Simulation summary

Within HISS+SOC, cubic lanthanum gold germanide (La2AuGe) in Fm-3m is found to have a theoretical band gap of 0.00 eV. Within HSE06, tetragonal hafnium iron nickel silicide (HfFeNiSi2) in I-4m2 is found to have a bulk modulus K of 202 GPa. triclinic calcium zirconium lead oxide (CaZrPbO5) in P-1 (ε_[100] = +1.2%, uniaxial) was studied in HSE06, where its theoretical band gap equals 2.97 eV. Within PET-OMAD-S (machine-learned potential), orthorhombic Ta-Cu-Ag compound Ta6Cu3Ag in Amm2 is found to have a Hill shear modulus of 51.27 GPa, a Young's modulus E in the Hill approximation of 140.2 GPa, a Poisson's ratio νH in the Hill approximation of 0.367, a longitudinal sound velocity vl (polycrystalline) of 4.098 km/s, a polycrystalline transverse sound velocity of 1.878 km/s and a Debye temperature ΘD from the average sound velocity of 251.0 K. monoclinic calcium arsenide (CaAs2) in P21/m was studied in SevenNet-0 (machine-learned potential) (remark: doubtful: it relaxed to a cell whose proportions differ from the given one's by over 8%), where its lowest ω_opt(Γ) (< 0 if imaginary) equals 52.43 cm^-1. LaRu2SiGeN in I4mm was studied in LDA, where its DOS near EF (about ±0.4 eV) equals 0.452 states/eV per atom. BeAlSiPN2 in Cc was studied in HSE06 (remark: doubtful: it includes the strain energy of another functional's geometry), where its formation energy from the elements equals -0.85 eV/atom. trigonal Ca-Cd compound Ca3Cd2 in P-3m1 was studied in PET-MAD-S 1.6 (machine-learned potential), where its lowest ω_opt(Γ) (< 0 if imaginary) equals 72.36 cm^-1. rhombohedral chromium iron fluoride (CrFeF6) in R-3 was studied in PBEsol+U (remark: not the ground state; doubtful: it includes the strain energy of another functional's geometry), where its enthalpy of mixing ΔH_mix from the R-3c end members CrF3 and FeF3 equals -6.126 meV per atom. hexagonal Sr2Ag2PAs in P-6m2 was studied in PBEsol, where its bulk modulus K equals 60 GPa. rock-salt tantalum(II) oxide was studied in HSE06, where its volume equals 11.0 Å^3/atom. When it is measured, the volume is 10.50 Å³/atom (diffraction). Within WC, tetragonal Cu-Ga-Zn compound Cu2GaZn3 in P-4m2 is found to have a formation energy from the elements of 0.04 eV/atom.